Computed values

Ca4BiS2I (I4/mmm) | LDA (VWN) | theoretical band-gap energy 1.0 eV
inverse Heusler Fe2CoGa | LDA | net magnetization 1.4 μ_B/atom; vs measured: Fe2CoGa (L2_1, Fm-3m): saturation moment per atom = 1.27 μB
ZrMoN (P4/nmm), at 12 GPa | HSE06 | volume 13 Å³/atom
Ti2CuAl (P4/mmm) | HSE06 (remark: without LO-TO splitting) | highest optical phonon frequency at Γ 345 cm⁻¹
silver(II) fluoride (P21/c), +0.5% biaxial strain parallel to (001) | PBEsol | largest Ag–ligand distance in the first coordination shell 2.087 Å | out-of-plane strain ε_⊥ for the (001) orientation -0.948 %
K2LiScI2Br4 (I4/m), +0.75% biaxial strain in the (110) plane | r2SCAN | out-of-plane strain ε_⊥ for the (110) orientation -0.612 %
MgCuP (P-62m) | HSE06 | volume 15 Å³/atom
Hf2ZrSnSe4S4 (C2/m) | rev-vdW-DF2 | density of states within about 0.4 eV of the Fermi energy 0.199 states/eV per atom
Ga5AlP4Sb2 (Pmm2), +0.75% biaxial strain in the (001) plane | HSE06 | theoretical direct gap E_g,dir 1.059 eV | ΔE vs. the undeformed cell 1.005 meV per atom | average of the two in-plane principal stresses (tension taken as positive) 0.921 GPa
RhPt (Pmmn) | OFR2 | enthalpy of formation 0.0 eV/atom
BeMg2Zn2Te5 (R3m), +2.4% uniaxial strain along [1-100] | PBEsol | theoretical direct gap E_g,dir 1.483 eV
TiRuCoP2 (I-4m2) | r2SCAN | crystal density 6.899 g/cc | average nearest-neighbour interatomic distance 2.335 Å | a-axis length 3.717 Å | unit-cell edge length c 9.399 Å | mean distance between the titanium site and the 16 closest atoms 2.919 Å
InAlAsP (Pmmn) | HSE06 (remark: doubtful: the cells may differ in a second way, such as a distortion that only some of them made, so their differences needn't come from the stated change) | density of states within about 0.2 eV of the Fermi energy 0.362 states/eV per atom
Sc2Hf2BiSb (I4mm) | PBEsol | density of states within about 0.2 eV of the Fermi energy 0.920 states/eV per atom
MgZnS2 (Pna21), -0.5% biaxial strain in the (001) plane | PET-OMat-S (machine-learned potential) | volume 22 Å³/atom
B4N2PAs (P3m1) | GFN1-xTB (tight binding) | volume 9 Å³/atom
In3GaP2Sb2 (R3m), +2.4% biaxial strain parallel to (0001) | HSE06 | volume 30 Å³/atom
Si4C3Ge (P-43m), external pressure of 4 GPa | r2SCAN | volume 12 Å³/atom
Sb4Se4TeS (P2/m) | LDA | enthalpy of formation -0.2 eV/atom
CaRhSiN (P4/nmm) | HSE06 | theoretical band-gap energy 0.0 eV
chalcopyrite MgSiAs2 (I-42d) | PBEsol | bulk modulus 63 GPa
Ba3Bi2O8 (R-3m) | MACE-MPA-0 (machine-learned potential) | lowest zone-center optical phonon frequency (negative if imaginary) -84.71 cm⁻¹
CaZn5Te6 (P-31m) | AM05 | enthalpy of formation -0.3 eV/atom
Y2CrN (C2/m) | PBEsol | theoretical band-gap energy 0.0 eV
InPS3 (C2/m) | TASK | theoretical direct gap E_g,dir 1.427 eV
Ga6P2As3Sb (P3m1) | HSE06 (remark: doubtful: it includes the strain energy of another functional's geometry) | enthalpy of formation -0.4 eV/atom
K3MgCdBiO6 (C2) | HSE06 | lowest zone-center optical phonon frequency (negative if imaginary) 93.50 cm⁻¹
GaBP2 (P3m1) | revTPSS | enthalpy of formation -0.1 eV/atom
In3Ga2P4Sb (Cm), strained +1.5% in shear between [100] and [010] | PBEsol | lowest zone-center optical phonon frequency (negative if imaginary) 53.73 cm⁻¹
TiNb3B4 (Cm) | optB86b-vdW | density of states within about 0.4 eV of the Fermi energy 0.295 states/eV per atom
lead dioxide (I41/amd), -1.5% biaxial strain parallel to (100) | LDA | volume 15 Å³/atom; vs measured: unstrained PbO2 (P42/mnm): volume = 13.87 Å³/atom (diffraction)
CaF2-type nickel disilicide, +2% uniaxial strain parallel to [110] | r2SCAN | lowest zone-center optical phonon frequency (negative if imaginary) 305.4 cm⁻¹ | dimensionless electron–phonon coupling λ_el-ph 0.280 | electron mean free path (EMFP) at room temperature 13.85 nm